Simulation summary

## TaNbN$_2$ (Imm2, #44), -3% biaxial strain in (001), no Poisson relaxation
DFT-PBEsol results
remark: without LO-TO splitting
maximum zone-center phonon frequency (no LO-TO splitting): 635 cm^-1

## LaLuO$_3$ (R-3c, #167)
SevenNet-l3i5+D3(BJ) (machine-learned potential) results
remark: without LO-TO splitting
maximum zone-center phonon frequency (no LO-TO splitting): 659 cm^-1

## Zr$_4$BN$_3$ (Pm-3m, #221), under 8 GPa pressure
OFR2 results
DOS near E$_F$ (about ±0.2 eV): 0.307 states/eV per atom

## AsInSSe2 (P3m1, trigonal)
DFT-r2SCAN results
remark: doubtful: it includes the strain energy of another functional's geometry
formation energy: -0.4 eV atom⁻¹

## Sr$_2$MnZnO$_2$SeS (P3m1, #156)
DFT-PBEsol results
formation energy: -1.8 eV atom⁻¹

## bcc Fe
SevenNet-l3i5 (machine-learned potential) results
longitudinal sound velocity v$_l$ (polycrystalline): 4.704 km/s
speed of sound (shear waves, polycrystal): 2.649 km/s
θ$_D$^el: 388.9 K
measured: longitudinal speed of sound 5.81 km/s (polycrystal, 300 K), transverse speed of sound 3.2 km/s, Debye temperature 457 K (bcc, 0 K, calorimetric)

## Ti$_5$Ir (C2/m, #12)
DFT-HSE06 results
DOS near E$_F$ (about ±0.2 eV): 0.973 states/eV per atom

## K$_2$HgCl$_4$ (C2/m, #12)
DFT-r2SCAN results
K$_0$: 19 GPa